DFT results

Ga8Pb (space group I4/mmm), at the lattice parameters of Al8Pb | SOGGA | computed band gap: 0.0 eV
FeAu2In (space group Pmmm), ε_[100] = -1.5%, uniaxial | BEEF-vdW | magnetic moment: 0.0 μB per atom
Ba2CoPtN (space group P4/mmm), at a pressure of 4 GPa | DFT-r2SCAN | largest spin moment on one atom: 1.386 μB
molybdenum diphosphide (space group Cmc2_1), at a pressure of 6 GPa | PET-OMat-S (machine-learned potential) | volume: 14 Å³ per atom
beta-tin(II) sulfide (space group Cmcm), -1% equibiaxial strain in (010) | mBJ | computed smallest direct gap: 1.250 eV; vs measured: unstrained SnS (orthorhombic, Pnma): smallest direct gap = 1.3 eV
HfCoSi (space group Pnma) | DFT-r2SCAN | volume: 14 Å³ per atom
CuScS2 (space group P-4m2) | DFT-PBEsol | volume: 20 Å³ per atom; vs measured: CuScS2 (P3m1): volume = 18.40 Å³/atom (diffraction)
Y2Pt10In3Ga (space group Amm2) | PET-OMat-S (machine-learned potential) | bulk modulus: 157 GPa
Cu3ZnAl2 (space group Imma) | AM05 | density of states within about 0.4 eV of the Fermi level: 0.187 states/eV per atom
Re7Fe (space group Fm-3m) | WC (remark: doubtful: it includes the strain energy of another functional's geometry) | formation energy: 0.1 eV per atom
Mg3Al2O6 (space group R3m) | SevenNet-l3i5 (machine-learned potential) | lowest optical phonon at the zone centre (negative if imaginary): 83.60 cm⁻¹
FePb2SeTe2 (space group C2/m) | TM | magnetic moment: 0.0 μB per atom
CrCoF6 (space group R-3) | SevenNet-0 (machine-learned potential) (remark: without LO-TO splitting) | highest zone-center phonon: 362 cm⁻¹
hcp ruthenium metal (space group P6_3/mmc), +1.6% equibiaxial strain in (0001) | EAM (force field) (remark: without LO-TO splitting) | highest zone-center phonon: 339 cm⁻¹
ordered Y3Ru2Zn0.5Cd0.5 (space group P4/mmm) | DFT-r2SCAN | volume: 21 Å³ per atom
In3AsSb2 (space group P-3m1), P3m1 site ordering, fraction of unlike pairs = 17% | MACE-MPA-0 (machine-learned potential) (remark: doubtful: a label or description may not fit the structure that was computed) | volume: 27 Å³ per atom
ditellurium iodide (space group C2/m), [001], [010] shear strain component = +4.5% | rev-vdW-DF2 | energy relative to the unstrained cell: 3.232 meV/atom | shear stress: 0.602 GPa
silver gallate (space group Pna2_1), +1% equibiaxial strain in (100) | DFT-PBEsol | volume: 13 Å³ per atom; vs measured: unstrained AgGaO2 (Pna21): volume = 13.59 Å³/atom (293 K, diffraction)
V2Pt3 (space group Immm), at 1.5 GPa | DFT-PBEsol | volume: 14 Å³ per atom
Pd5Zn4Al (space group P4/mmm) | PET-OMAD-S (machine-learned potential) | volume: 14 Å³ per atom
FeAu9Zn2 (space group P4/mmm) | PET-OMat-S (machine-learned potential) | bulk modulus: 126 GPa
ZrW2MoSe3S5 (space group Pm), ε_[100] = +0.5%, uniaxial | r2SCAN+D3(BJ) | lattice constant a: 5.782 Å | lattice constant b: 3.290 Å | lattice constant c: 12.61 Å | density: 6.594 g/cm³ | mean distance to the nearest neighbour: 2.457 Å | shortest distance from Zr to its first shell of neighbours: 2.482 Å
MoMnIrGe (space group F-43m) | DFT-PBEsol (remark: doubtful) | elastic Debye temperature: 392.9 K
AlTi2C (space group Cmmm) | DFT-PBEsol | formation energy: -0.3 eV per atom